Simulation summary

At the r2SCAN+rVV10 level, C1 Zr1 (P63/mmc) shows a V/N of 13.0 Å^3/atom. As measured, C1 Zr1 (Fm-3m) has a volume of 12.98 Å³/atom (298 K, diffraction).
At the SevenNet-l3i5 (machine-learned potential) level, Hf1 O9 Sr3 Zr2 (P4/mmm) shows a ΔE_f of -3.25 eV atom⁻¹.
According to DFT-PBEsol, O2 V1 (P42/mnm) (at the lattice parameters of SnO2) has a density of states within about 0.2 eV of the Fermi energy of 1.063 states/eV per atom, a near-E_F spin polarization of 100 % and a maximum site-projected spin moment of 1.192 μ_B.
According to SevenNet-0 (machine-learned potential), ZnScGaC2 (P-4m2) (remark: without LO-TO splitting) has a highest phonon wavenumber at q = 0 (without LO–TO splitting) of 563 cm-1.
According to DFT-PBE, Mo1 Nb1 O5 (Amm2) (at 4 GPa) has a first-shell O bond distance (max.) of 2.082 Å and a ΔV/V_0 of -2.127 %.
At the DFT-PBE level, Ag1 Co1 Fe1 Pb1 (F-43m) (at 6 GPa) shows a Fermi velocity averaged over the Fermi surface of 3.520 10⁵ m/s and a maximum site-projected spin moment of 2.872 μ_B.
According to DFT-r2SCAN, Ta2NbW2C5 (C2/m) (-1.5% uniaxial strain along [001]) has a V/N of 10.8 Å^3/atom.
According to DFT-PBE, Hf3 N7 Ti4 (Immm) (+3.6% shear, axes [100] and [010]) has a density of states within about 0.4 eV of the Fermi energy of 0.389 states/eV per atom, an E_strained − E_unstrained of 6.265 meV per atom and a shearing stress (τ) of 5.246 GPa.
According to DFT-PBE, a nanosheet of S2 Se2 Ti1 Zr1 has an electron affinity (EA) of 5.45 eV.
At the DFT-PBEsol level, Ag1 Au2 Sn1 (Amm2) shows a ΔE_f of -0.08 eV atom⁻¹.
According to PBE+SOC, a sheet of MoSnSe4 has a work function φ of 5.38 eV.
According to CHGNet 0.3.0 (machine-learned potential), ZrSi2 (Fddd) (on the lattice of TaSi2) has a frequency of the lowest Γ-point optical mode (negative values denote imaginary frequencies) of 107.0 cm-1.
According to DFT (LDA), Cu2ZnSnO4 (P4mm) has a V/N of 12.7 Å^3/atom.
According to DFT-r2SCAN, a sheet of Ca2CuO2Br2 has a density of states within about 0.2 eV of the Fermi energy of 0.115 states/eV per atom.
At the DFT-r2SCAN level, Al3 Cd1 Ga1 O8 Zn1 (R3m) (ε_biax = +0.75% in the (0001) plane) shows a V/N of 10.3 Å^3/atom.
At the MACE-MPA-0 (machine-learned potential) level, Pt2Si3 (P63/mmc) (-1.5% biaxial strain in the (0001) plane) shows an E_strained − E_unstrained of 6.215 meV per atom and a half-trace of the in-plane stress tensor (compression negative) of -4.159 GPa.
According to DFT-PBEsol, Mg2SiO4 (Fd-3m) has a lattice parameter a of 8.098 Å, a density of 3.519 g/cm3, a mean nearest-neighbor separation of 1.791 Å, a smallest first-neighbour distance of magnesium of 2.068 Å and a first-shell Mg bond distance (max.) of 2.068 Å. Experimentally, it has a = 8.065 Å (powder X-ray diffraction) and a density of 3.559 g/cm³ (ringwoodite (γ), single crystal).
At the SevenNet-l3i5 (machine-learned potential) level, Al1 N2 O1 Ta1 (C2/m) (remark: without LO-TO splitting) shows a highest phonon wavenumber at q = 0 (without LO–TO splitting) of 795 cm-1.
At the MACE-MPA-0+D3(BJ) (machine-learned potential) level, O6 Pb1 Ti1 Y2 (R32) (remark: without LO-TO splitting) shows a highest phonon wavenumber at q = 0 (without LO–TO splitting) of 662 cm-1.
At the Stillinger-Weber (force field) level, Cd2 Hg2 S3 Se1 (P3m1) shows a V/N of 25.7 Å^3/atom.
According to DFT-PBE, Ge3 Si1 (P-4m2) has a frequency of the lowest Γ-point optical mode (negative values denote imaginary frequencies) of 81.24 cm-1.
According to MACE-MPA-0+D3(BJ) (machine-learned potential), Sb1 Sc1 Se2 Te1 (R3m) has a ΔE_f of -0.87 eV atom⁻¹.
At the PET-OMat-S (machine-learned potential) level, La1 Os3 Si2 (P6/mmm) shows a K_0 of 203 GPa.
According to DFT-r2SCAN, Re1 Te4 W1 (P-6m2) (at 6 GPa) has a density of states within about 0.2 eV of the Fermi energy of 0.536 states/eV per atom.
At the DFT-PBE level, Nb2CO (P-6m2) shows a lattice parameter a of 2.987 Å, a cell length c of 5.886 Å, a density of 7.807 g/cm3, a mean nearest-neighbor separation of 2.251 Å, a smallest first-neighbour distance of oxygen of 2.301 Å and a first-shell O bond distance (max.) of 2.301 Å.
According to DFT-PBE, Al1 O3 Sc1 (R3c) has a lattice parameter a of 5.111 Å, a cell length c of 13.32 Å, a density of 3.963 g/cm3, a mean nearest-neighbor separation of 1.928 Å, a smallest first-neighbour distance of scandium of 2.076 Å and a first-shell Sc bond distance (max.) of 2.209 Å. In experiments on Al1 O3 Sc1 (perovskite, Pnma), the density is 4.28 g/cm³.
According to DFT-PBEsol, a nanosheet of Ag1 Ga1 S1 Se1 (remark: doubtful) has a work function φ of 4.84 eV.
At the SevenNet-l3i5 (machine-learned potential) level, B2 Ca1 O6 Pt1 (R-3) (+1.5% equibiaxial strain in (10-10), other strain components zero) shows an E_strained − E_unstrained of 4.064 meV per atom and a half-trace of the in-plane stress tensor (compression negative) of 3.789 GPa.
At the DFT-PBE level, Ge5 Si4 Sn1 (I-4m2) (ε_biax = +1.5% in the (001) plane) shows a strain component in the direction normal to (001) of -1.094 %.
At the DFT-HSE06 level, Cd2 S1 Se1 (P3m1) (ε_[0001] = +1%, uniaxial) shows a calculated smallest direct gap of 1.761 eV.
According to DFT-r2SCAN, N3 Ta5 W1 (Cm) (ε_biax = -3% in the (100) plane) has a V/N of 12.7 Å^3/atom.
At the DFT-PBEsol level, O4 Ti1 Zr1 (Cmmm) (ε_biax = -1% in the (001) plane) shows a direction-averaged hole mass m_h (harmonic mean) of 1.864 m_e.